Simulation summary

WPt in #51; SevenNet-l3i5 (machine-learned potential); arithmetic mean of the Voigt and Reuss shear moduli 73.47 GPa; E_VRH 203.5 GPa; Poisson's ratio from the Hill-averaged bulk and shear moduli 0.385; longitudinal wave speed cL in a polycrystal 4.409 km/s; polycrystalline transverse sound velocity 1.906 km/s; Debye temperature from elastic wave velocities 256.8 K
cubic Heusler Mn3Ge; DFT (LDA) (remark: doubtful); net spin moment 0.28 μB per atom; vs lab value: Mn3Ge (D0_22, I4/mmm): saturation moment per atom = 0.23 μB (298 K, composition Mn3.4Ge)
TaPtS4 in P2/m; PBE+D3(BJ); formation energy from the elements -0.66 eV/atom
Ta2CrC2 in R-3m; PET-OMat-S (machine-learned potential); formation energy from the elements -0.32 eV/atom
BaSrRu2O6 in #44, ε_biax = +1.6% in the (001) plane; DFT-PBE; maximum first-shell bond length around ruthenium 2.052 Å; strain along the (001) plane normal -1.305 %
NiHfO3 in #161, lattice fixed to that of NiTiO3; revPBE; net spin moment 0.00 μB per atom
Ge5Si7 in P3m1; GFN1-xTB (tight binding); atomic volume 22.9 Å^3/atom
CsRbGe2Cl6 in #6, -1.6% uniaxial strain parallel to [100]; DFT-PBEsol; lattice parameter along the a axis 5.734 Å; b 7.066 Å; unit cell dimension c 7.978 Å; ρ 3.082 g/cm³; mean nearest-neighbour (NN) spacing 2.540 Å; minimum distance from Ge to its nearest neighbors 2.328 Å
Li2W2O7 (lithium ditungstate) in #2; PET-OMat-S (machine-learned potential); atomic volume 13.1 Å^3/atom; vs lab value: volume = 12.26 Å³/atom (diffraction)
Ba2ScTaO6 in #123, P4/mmm atomic arrangement with 67% mixed pairs; DFT-PBEsol (remark: doubtful); harmonic mean of the directional hole effective masses 0.718 m₀
CdS (cadmium sulfide) in #166, lattice fixed to that of MnS; MACE-MPA-0 (machine-learned potential); incompressibility 186 GPa; vs lab value: unstrained CdS (P63mc): bulk modulus = 61.5 GPa
RbAu5 in #191; DFT (LDA); DOS near EF (about ±0.2 eV) 0.206 states/eV per atom
Nb5O12 in #5, ε_biax = +1.6% in the (100) plane; DFT-PBE; atomic volume 17.3 Å^3/atom
LuNbO2Se2 in #115; r2SCAN+rVV10 (remark: doubtful); DOS near EF (about ±0.2 eV) 0.268 states/eV per atom
HfTaN in #31, Pmn21 atomic arrangement with 42% mixed pairs; DFT (LDA) (remark: doubtful: it includes the strain energy of another functional's geometry); energy relative to the Pm ordering with 50% unlike pairs 4.561 meV/atom
Cd2SeS in #123; rev-vdW-DF2; formation energy from the elements -0.54 eV/atom
MoWS4 in #187, ε_biax = -1% in the (0001) plane; PBE+D3(BJ); ΔE vs. the undeformed cell 3.233 meV/atom; ⟨σ∥⟩ (tension positive) -3.032 GPa
AlGe2TaO6 in Fm-3m; DFT-PBE; me* 0.28 m₀
FeO2 (iron dioxide) in #227; MACE-MPA-0 (machine-learned potential); atomic volume 12.8 Å^3/atom; vs lab value: FeO2 (P1): volume = 14.21 Å³/atom (diffraction)
LuNbO4 (lutetium niobate) in #65; DFT-PBE; atomic volume 12.9 Å^3/atom
NbP (niobium phosphide) in #109, under biaxial strain of +3% in the (110) plane, other dimensions fixed; SevenNet-0 (machine-learned potential); lowest zone-centre optic mode frequency (negative when imaginary) 87.24 cm⁻¹
KLiTaNbO6 in #146; DFT-PBEsol; formation energy from the elements -2.65 eV/atom
SnSi5C6 in #156, ε_biax = -2.4% in the (0001) plane; PET-OMat-S (machine-learned potential); ΔE vs. the undeformed cell 20.47 meV/atom; ⟨σ∥⟩ (tension positive) -12.52 GPa
MgZn5O6 in #8; MACE-MPA-0 (machine-learned potential); atomic volume 12.4 Å^3/atom
wurtzite zinc telluride; DFT-PBEsol; calculated min. direct gap 1.311 eV; vs lab value: ZnTe (P63mc): band gap = 2.3 eV (nanostructure, micro-photoluminescence of single nanowires at room temperature)
YGa3N4 in #65; MACE-MPA-0 (machine-learned potential); atomic volume 11.1 Å^3/atom
WPb2 in #180, under 1.5 GPa; DFT (LDA); DOS near EF (about ±0.2 eV) 0.691 states/eV per atom
In3PAs2 in #25, under biaxial strain of +2% in the (001) plane, other dimensions fixed; GFN1-xTB (tight binding) (remark: without LO-TO splitting); highest Γ-point phonon frequency 315 cm⁻¹
GaIn5N6 in #156, +1.2% uniaxial strain parallel to [0001]; SevenNet-0 (machine-learned potential); ΔE vs. the undeformed cell 1.174 meV/atom; applied uniaxial stress (σ > 0 for tension) 2.066 GPa
InGaAsSb in Pmm2; DFT-PBEsol; atomic volume 28.4 Å^3/atom
TiMn2 in P63/mmc, on the lattice of HfMn2; DFT (LDA); mean nearest-neighbour (NN) spacing 2.496 Å; mean bond length between the Ti site and its 16 nearest neighbours 2.846 Å
AuCrTe2 in P-3m1, +2% biaxial strain in the (11-20) plane; LAK; DOS near EF (about ±0.2 eV) 0.331 states/eV per atom; mean Fermi speed 5.190 10⁵ m/s; spin polarization around the Fermi energy 36.73 %; maximum atom-resolved spin moment 3.567 μ_B